Computed values

compound; symmetry; case; method; remark; calculated VBM–CBM gap [eV]; measured
C14H8Fe2N6O4S4; P-1; at 6 GPa; DD-RSH-CAM; -; 3.65; -
In7GaSe4S4; P3m1, #156; -; GW (G₀W₀@PBEsol); -; 1.38; -
SnC2N2Se2; P-1; at 2 GPa; DSH; -; 3.22; -
CCl2F2; Fdd2, #43; -; MS2; -; 6.44; -
FeV2S6; C2/m; +2% uniaxial strain along [010]; PBEsol+DMFT; -; 0.00; -
BeSe2; Pnnm, #58; 6 GPa; HSE06; -; 0.80; -
Cu4AlGa3O8; P1; -; HSE06; -; 1.49; -
La2CoLiC; P4/mmm, #123; -; GGA-PBEsol; -; 0.00; -
AuAg3; Pmm2, #25; -; HSE06; -; 0.00; -
Pb3SnS4; Pmn21, #31; -; GGA-PBEsol; -; 0.00; -
Hf2MnRh; P4/mmm, #123; -; HSE06; -; 0.00; -
K2In2S3Te; C2; -; MGGAC; -; 2.99; -
TeO2Cl2; P4/mmm, #123; -; rSCAN; doubtful: the gap is so narrow that the bands may be crossed or inverted; 0.03; -
Ga4AlBAs6; P3m1, #156; +2% (11-20) biaxial strain; HSE06; -; 0.57; -
Bi2Sb4SeTe8; Cm, #8; +2.4% (001) biaxial strain; GW (G₀W₀@r2SCAN); -; 0.41; -
IrCu2Al4; Cmmm, #65; 4.5 GPa; r²SCAN; -; 0.00; -
BaNiPdP4; I-4m2; -0.5% uniaxial strain along [100]; r²SCAN; -; 0.00; -
m-LaNbO4; -; -; r2SCAN+D3(BJ)-ATM+SOC; -; 4.44; band gap = 4.35 eV (monoclinic fergusonite, powder, UV-vis diffuse reflectance)
CrFe2Ru; I4/mmm, #139; -; TASK; doubtful; 0.00; -
YLuBi2; P4/mmm, #123; -; PBEsol+SOC; -; 0.00; -
rock-salt CdO; -; biaxially strained by +2% in the (001) plane, cell otherwise fixed; HSE06; doubtful; 0.72; unstrained CdO (Fm-3m): optical gap = 2.5 eV
NaMoW2Se3; P21/m; -; HSE06; -; 0.00; -
Ga3AlP3As; Pmm2, #25; -; HSE06; -; 2.10; -
Mn4GaAlN2; P-6m2, #187; lattice fixed to that of Ti4GaAlN2; PBEsol+DMFT; -; 0.00; -
Pb2CdSnSe2S2; Pm, #6; +1.6% (100) biaxial strain; SCAN; -; 0.00; -
V5MnFe4; P4/mmm, #123; +1.5% (001) biaxial strain; PBEsol+DMFT; -; 0.00; -
Sr2PdLiAs2; P-6m2, #187; -; N12-SX; -; 0.00; -
SrAg2GeS3Se; P21, #4; -; TPSS; -; 0.48; -
Cd4Hf3SnO12; P-1, #2; +1.5% axial strain in the [001] direction; HSE06; -; 3.72; -
CaNiSnGe2; I4mm, #107; -; rMS-RPBEl; -; 0.00; -
CaAg2S2; I41/amd, #141; -; HSE06; -; 2.74; -
Ta2Si3; C2/m; on the lattice of Ta2Al3; BEEF-vdW; -; 0.00; -